Task: estimate the HSE06 result for InGa4AlP6 (space group Pmm2, orthorhombic) (uniaxial [001] strain of +2%).
Answer: unit cell dimension a 3.884 angstrom, unit cell dimension b 3.886 angstrom, lattice constant c 16.98 angstrom, volumetric mass density 3.930 g cm⁻³, ⟨dNN⟩ 2.390 angstrom and min. P–1NN distance 2.372 angstrom

Q: What does HSE06 give for Al5Sb3Te3 (space group Pmm2, orthorhombic) (under biaxial strain of +1% in the (001) plane)?
A: The unit cell dimension a is 4.334 angstrom, the unit cell dimension b is 13.00 angstrom, the lattice constant c is 6.107 angstrom, the volumetric mass density is 4.261 g cm⁻³, the ⟨dNN⟩ is 2.631 angstrom and the min. Te–1NN distance is 2.562 angstrom.

Task: estimate the HSE06+D3 result for C4H6O2 (space group P21/c, monoclinic) (at p = 1.5 GPa).
Answer: unit cell dimension a 7.882 angstrom, unit cell dimension b 9.882 angstrom, lattice constant c 9.703 angstrom, volumetric mass density 1.518 g cm⁻³, ⟨dNN⟩ 1.129 angstrom and min. C–1NN distance 1.084 angstrom
Measurements on C4H6O2 (P21/c) find a = 3.806, b = 10.484, c = 11.629 Å (single crystal, 123 K, single-crystal X-ray diffraction, on the paper's own axes).

Q: What does r2SCAN give for Zr5Ge3 (space group P63/mcm, hexagonal) (under biaxial strain of -1% in the (0001) plane)?
A: The unit cell dimension a is 7.997 angstrom, the lattice constant c is 5.645 angstrom, the volumetric mass density is 7.159 g cm⁻³, the ⟨dNN⟩ is 2.755 angstrom, the min. Zr–1NN distance is 2.732 angstrom and the largest Zr–ligand distance in the first coordination shell is 3.516 angstrom.
When unstrained Zr5Ge3 (Mn5Si3 type, P63/mcm) is measured, the density is 7.29 g/cm³ (x-ray density). When unstrained Zr5Ge3 (P63/mcm) is measured, a = 7.99 Å.

Q: What does HSE06+D3 give for Hf3PtSe8 (space group P1, triclinic) (under biaxial strain of -1% in the (001) plane)?
A: The unit cell dimension a is 7.263 angstrom, the unit cell dimension b is 7.282 angstrom, the lattice constant c is 11.60 angstrom, the volumetric mass density is 7.765 g cm⁻³, the ⟨dNN⟩ is 2.575 angstrom and the min. Se–1NN distance is 2.512 angstrom.

Q: What does r²SCAN+D3(BJ) give for C6H9N5Pd (space group P-1, triclinic)?
A: The unit cell dimension a is 6.730 angstrom, the unit cell dimension b is 7.240 angstrom, the lattice constant c is 8.716 angstrom, the volumetric mass density is 2.124 g cm⁻³, the ⟨dNN⟩ is 1.144 angstrom and the min. H–1NN distance is 1.016 angstrom.
In the lab, it shows a = 6.906, b = 7.371, c = 8.784 Å (150 K, X-ray diffraction, on the paper's own axes).

Task: estimate the r2SCAN result for AgGe2As3 (space group Cc, monoclinic).
Answer: unit cell dimension a 7.021 angstrom, unit cell dimension b 12.29 angstrom, lattice constant c 6.982 angstrom, volumetric mass density 5.537 g cm⁻³, ⟨dNN⟩ 2.448 angstrom and lattice angle β of the conventional cell 108.0 °

Q: What does r2SCAN give for Sn4Zn2S3Se3 (space group C2/m, monoclinic) (at p = 1.5 GPa)?
A: The unit cell dimension a is 20.68 angstrom, the unit cell dimension b is 3.911 angstrom, the lattice constant c is 7.158 angstrom, the volumetric mass density is 5.693 g cm⁻³, the ⟨dNN⟩ is 2.708 angstrom and the min. S–1NN distance is 2.483 angstrom.